Crystal & Symmetry & Case & Theory & Remark & Result & expt. \\
\hline
zinc-blende SiC & - & - & PBE & - & mean electronic relative permittivity 6.980; long-wavelength refractive index (mean over directions) 2.642; birefringence (extraordinary less ordinary index) 0.000 & electronic permittivity = 6.52 (3C, index squared extrapolated to zero photon energy, refractive index extrapolation), refractive index = 2.7 (3C, 300 K); SiC (6-layer polytype, P63mc): size of the birefringence = 0.043 (at 589 nm, Thibault's sodium-light value) \\
VSSe & - & nanosheet & PBEsol & doubtful & work function 5.47 eV & - \\
Lu2YLaO6 & Pm & +2% strain along [100], no Poisson relaxation & PBE & - & hole mass (harmonic mean over directions) 1.115 m_e; energy relative to the unstrained cell 2.508 meV/atom; uniaxial stress, positive in tension 3.112 GPa & - \\
TaPb2LaO6 & C2/m & - & mBJ & - & hole mass (harmonic mean over directions) 1.024 m_e & - \\
wurtzite CdS & - & strained +6.75% in shear between [0001] and [1-100] & PBEsol & - & lowest optical phonon at the zone centre (negative if imaginary) 41.75 cm⁻¹ & - \\
Ru2PbSrO6 & I-42m & - & PBEsol & - & net moment 0.30 μB per atom & - \\
Mn2PI & P-6m2 & - & HSEsol & not the ground state & largest spin moment on one atom 4.384 μB & - \\
1T-TiSe2 & P-3m1 & +1.6% equibiaxial strain in (0001) & rev-vdW-DF2 & - & lowest optical phonon at the zone centre (negative if imaginary) 137.3 cm⁻¹ & - \\
Cr2BiBr2I & Pmm2 & - & LDA & without LO-TO splitting & top optical phonon 262 cm⁻¹ & - \\
Bi4ZnNiLa2 & P-4m2 & pressurized to 4 GPa & PBEsol & - & lattice constant a 4.503 Å; lattice constant c 9.614 Å; density 10.54 g/cm³; mean distance to the nearest neighbour 2.962 Å; mean distance from the Bi site to its first shell of neighbours 3.108 Å & - \\
In2CuGeO6 & P-6m2 & +2.4% equibiaxial strain in (0001) & PBEsol & - & net moment 0.11 μB per atom & - \\
low-temperature 4H-MnSrO3 & - & - & PBEsol & not the ground state & lattice constant a 5.437 Å; lattice constant b 9.376 Å; lattice constant c 9.073 Å; density 5.474 g/cm³; mean distance to the nearest neighbour 1.994 Å; shortest distance from Mn to another atom 1.848 Å & a = 5.444, b = 9.421, c = 9.063 Å (4-layer polytype, powder, 100 K, combined neutron and synchrotron X-ray Rietveld refinement, on the paper's own axes) \\
Ge3Si5 & Cm & - & PBEsol & - & hole mass (harmonic mean over directions) 0.146 m_e & - \\
Ge2Si5C5 & Cm & +3.38% shear strain between [010] and [100] & r2SCAN+rVV10 & - & density of states within about 0.4 eV of the Fermi level 0.122 states/eV per atom & - \\
MnCrSrO4 & Pmmn & - & r2SCAN & - & net moment 0.00 μB per atom & - \\
MnS & I-4m2 & -1% equibiaxial strain in (001) & r2SCAN+rVV10 & - & net moment 0.00 μB per atom & - \\
B2Se3 & R-3c & - & r2SCAN+rVV10 & without LO-TO splitting & top optical phonon 768 cm⁻¹ & - \\
Ti3NbO8 & P2/m & +0.5% equibiaxial strain in (010) & SevenNet-l3i5 (machine-learned potential) & - & energy relative to the unstrained cell 0.555 meV/atom; mean in-plane stress, positive in tension 1.588 GPa & - \\
Al2In6P7As & P3m1 & constrained to the Ga6Al2P7As lattice & r2SCAN+rVV10 & - & mean electron mass 0.36 electron masses & - \\
Al2AsSb & R3m & -1% uniaxial strain parallel to [11-20] & r2SCAN & - & volume 26.0 Å³ per atom & - \\
VNb2N3 & Immm & - & PBEsol & - & volume 9.9 Å³ per atom & - \\
MgSiO3 & R3c & +1.2% equibiaxial strain in (0001) & PBE & - & mean electron mass 0.42 electron masses & - \\
Al2LuLaO6 & P4/mmm & pressurized to 2.5 GPa & PBEsol & doubtful & hole mass (harmonic mean over directions) 0.839 m_e & - \\
Ag3Sb & P-6m2 & +1% biaxial strain in the (0001) plane & PBEsol & doubtful & density of states within about 0.2 eV of the Fermi level 0.356 states/eV per atom; mean Fermi velocity 9.505 10⁵ m/s & - \\